An isolated sheet of ordered Sb2S0.5Te2.5 in C2/m (2 layers) was studied in HLE16, where its electron affinity equals 5.2 eV. The (100) surface of K2S3 in Cmc21 (14.3 Å film) was studied in TASK, where its electron affinity equals 2.4 eV. a (100)-oriented ordered Si1.5Ge0.5C surface in Pmn21 (9.3 Å film) was studied in DFT-HSE06 (remark: doubtful: this k-mesh is coarse for a metal), where its electron affinity equals 4.6 eV. a (11-20)-oriented ordered Si0.5Sn0.5 surface in P63mc (8.4 Å film, hydrogen-capped) was studied in r2SCAN+rVV10, where its electron affinity equals 3.2 eV. a (100)-oriented Cs2RhF4Cl2 surface in I4/mmm (3.5 Å film) was studied in r2SCAN+D3(BJ)-ATM, where its electron affinity equals 5.8 eV. a (11-20)-oriented BaCdOS surface in P63mc (8.3 Å film) was studied in DFT-r2SCAN, where its electron affinity equals 2.2 eV. The (001) surface of NaScGe2O6 in C2/c (8.0 Å film) was studied in DFT-HSE06, where its electron affinity equals 3.4 eV. Within PBEsol+D3(BJ), the (100) surface of Na2TlPO4 in I-42m (5.6 Å film) is found to have an electron affinity of 2.0 eV. An isolated sheet of NiC4N2H8O4 in C2/m (2 layers) was studied in vdW-DF2, where its electron affinity equals 3.9 eV. Within r2SCAN+rVV10, a (100)-oriented AgGaS2 surface in Pmn21 (7.8 Å film) is found to have an electron affinity of 4.1 eV. a (10-10)-oriented BaO surface in P63/mmc (3.9 Å film) was studied in r2SCAN+D3(BJ)-ATM, where its electron affinity equals 0.8 eV. Measurements on BaO (Fm-3m) find an electron affinity of 0.57 eV (powder, quoted from Tsou and Hensley). Within DFT-PBEsol, a thin film exposing the (10-10) face of AlSiO3 (about 8 Å thick (on the ordered crystal's own axes), with Se for the outermost O) is found to have an electron affinity of 2.7 eV. Within DFT-HSE06, the (100) surface of Be2SnSiP4 in I-4 (10.5 Å film) is found to have an electron affinity of 4.9 eV. The (110) surface of NaSnF2Cl in P21/m (10.0 Å film) was studied in DFT (LDA), where its electron affinity equals 2.5 eV. a (100)-oriented Ba2MgB2S6 surface in C2/m (5.0 Å film) was studied in DFT-PBEsol, where its electron affinity equals 2.2 eV. A thin film exposing the (010) face of Ba3In2Bi4 (about 7 Å thick (on the ordered crystal's own axes), with Ga for the outermost In) was studied in DFT-HSE06, where its electron affinity equals 2.9 eV.